NiAs-type NiBi [P63/mmc] by r2SCAN meta-GGA -> lowest optical phonon frequency at Γ (imaginary shown as negative) 93.32 cm^-1
NiHg4 [Im-3m], under 4.5 GPa pressure by DFT (PBEsol) -> average volume per atom 20.7 A^3/atom
LaTaO4 [Cmmm] by DFT (PBE) (remark: doubtful: it includes the strain energy of another functional's geometry) -> formation energy from the elements -2.98 eV per atom
CuPt-ordered Ga2PAs [R3m], +2% uniaxial strain along [11-20] by r2SCAN meta-GGA -> calculated minimum direct band gap 1.055 eV; vs observed: GaP0.5As0.5 (alloy, F-43m): smallest direct gap 2.04 eV (polycrystal, 1e+17 carriers per cm³, 300 K, electroreflectance)
Co [Fm-3m] by DFT (PBEsol) -> second-order elastic constant C44 167.1 GPa, highest spin moment of any atom 1.669 μ_B, transverse wave speed cT in a polycrystalline solid 3.542 km s⁻¹, elastic-constant Debye temperature TD 537.4 K; vs observed: C44 92 GPa (298 K), Debye temperature 410 K (cubic); Co (P63/mmc): transverse speed of sound 3000 m/s, or 3 km/s; Co (cubic close-packed (fcc), nanocrystalline, Fm-3m): ordered moment 1.8 μB (film, 21.6 nm, for Co, 300 K, SQUID magnetometry)
LiBiO3 [R-3c], under 7.5 GPa pressure by DFT (PBEsol) -> calculated minimum direct band gap 1.035 eV; vs observed: LiBiO3 (Pccn) at ambient pressure: band gap 1.63 eV
InYAl2N4 [P-42m], +0.5% biaxial strain in the (110) plane by HSE06@PBE -> calculated bandgap energy 2.35 eV
PbSiGe2 [P-4m2] by MACE-MPA-0 (machine-learned potential) -> average volume per atom 26.2 A^3/atom
ordered Mg0.75Zn0.25F2 [Imm2] by SevenNet-l3i5 (machine-learned potential) -> average volume per atom 11.5 A^3/atom
KLi6BiO6 [R-3m], +1.5% uniaxial strain along [1-100] by DFT (PBE) -> lowest optical phonon frequency at Γ (imaginary shown as negative) 79.58 cm^-1, ⟨ε∞⟩ 3.848, direction-averaged n(0) 1.962
Fe7NiB4 [Amm2], at 2.5 GPa by r2SCAN meta-GGA -> N(E) within ~0.4 eV of EF 0.470 states/eV per atom, electron spin polarization in an energy window around EF -37.46 %, highest spin moment of any atom 2.501 μ_B
FePtNi2 [Pmmm], +1.6% (001) biaxial strain by DFT (PBEsol) -> N(E) within ~0.2 eV of EF 1.162 states/eV per atom, Fermi-surface average of vF 2.485 10⁵ m/s, electron spin polarization in an energy window around EF -59.24 %, highest spin moment of any atom 2.849 μ_B, total energy per atom referenced to zero strain 6.579 meV/atom, mean in-plane normal stress in the tension-positive convention 5.347 GPa
ordered HfS0.25Se1.75 [Cm], +1.2% (100) biaxial strain by PBE+D3(BJ) -> longest Se–neighbour distance in the first coordination sphere 2.692 angstrom, εzz (z normal to the (100) plane) -0.485 %
K2HgO2 [I4/mmm] by PET-OMat-S (machine-learned potential) -> average volume per atom 22.6 A^3/atom; vs observed: volume 21.47 Å³/atom (diffraction)
zinc blende GaBi [F-43m] by r2SCAN meta-GGA -> N(E) within ~0.2 eV of EF 0.054 states/eV per atom
ordered Hf0.5Zr0.5S2 [P-3m1], ε = -2.4% along [1-100], all other strain components zero by PBE+D3(BJ) -> lowest optical phonon frequency at Γ (imaginary shown as negative) 29.97 cm^-1, ⟨ε∞⟩ 10.19, direction-averaged n(0) 3.192
Be [P63/mmc] by DFT (PBEsol) (remark: doubtful) -> N(E) within ~0.2 eV of EF 0.059 states/eV per atom
Hf2ZrTiS8 [P2/m], +3% [010] uniaxial strain by PBE+D3(BJ) -> lowest optical phonon frequency at Γ (imaginary shown as negative) -33.40 cm^-1
HfVO4 [Cm] by PET-OMat-S (machine-learned potential) -> Hill-averaged shear modulus GH 51.27 GPa, isotropic Young's modulus in the Voigt–Reuss–Hill (VRH) scheme 136.7 GPa, Poisson's ratio (Hill) 0.333, longitudinal wave velocity of the polycrystalline aggregate 5.856 km s⁻¹, transverse wave speed cT in a polycrystalline solid 2.930 km s⁻¹, elastic-constant Debye temperature TD 410.0 K
Nb5C2N3 [R-3m] by r2SCAN meta-GGA (remark: doubtful) -> N(E) within ~0.2 eV of EF 0.385 states/eV per atom
Au4InAg [R3], +2% (0001) biaxial strain by DFT-LDA -> N(E) within ~0.2 eV of EF 0.330 states/eV per atom
Rb2AuInI6 [P4/mmm], constrained to the Cs2AuInI6 lattice by DFT-LDA -> N(E) within ~0.2 eV of EF 0.119 states/eV per atom
CuAu-ordered Ga0.5Al0.5N, [110], [001] shear strain component = +1.5% by GW (G0W0 from PBE) -> calculated minimum direct band gap 4.053 eV
LaScSb4 [Amm2] by DFT (PBE) -> average volume per atom 27.4 A^3/atom
Li2MnV3O8 [P31c] by PBE+U -> magnetic moment 0.57 Bohr magnetons per atom
WRuO4 [P-421m] by PET-OMat-S (machine-learned potential) -> bulk modulus B0 235 GPa
wurtzite GaN [P63mc], +0.5% biaxial strain in the (0001) plane by DFT (PBE) -> average volume per atom 12.0 A^3/atom; vs observed: unstrained GaN (P63mc): volume 11.52 Å³/atom (diffraction)
Cs2Sn2Cl3Br3 [Pmm2] by r2SCAN meta-GGA -> electron band mass 0.25 mₑ
TaSTe, nanosheet, both in-plane lattice constants changed by +4% by DFT (PBE) (remark: doubtful) -> workfunction 4.26 eV
spinel Y2CdS4 [Fd-3m], -0.5% (001) biaxial strain by DFT (PBEsol) -> harmonic average of the effective mass of holes over crystal directions 0.485 mₑ, total energy per atom referenced to zero strain 0.281 meV/atom, mean in-plane normal stress in the tension-positive convention -0.367 GPa
Fe2CoNi [P4/mmm] by EAM (force field) -> Hill-averaged shear modulus GH 45.84 GPa, isotropic Young's modulus in the Voigt–Reuss–Hill (VRH) scheme 124.1 GPa, second-order elastic constant C11 154.7 GPa, second-order elastic constant C12 136.0 GPa, second-order elastic constant C13 129.5 GPa, second-order elastic constant C33 168.5 GPa
SiO2 [Pna21] by rigid-ion Morse (force field) (remark: doubtful) -> average volume per atom 15.1 A^3/atom; vs observed: SiO2 (P3221): volume 12.58 Å³/atom (298 K, diffraction)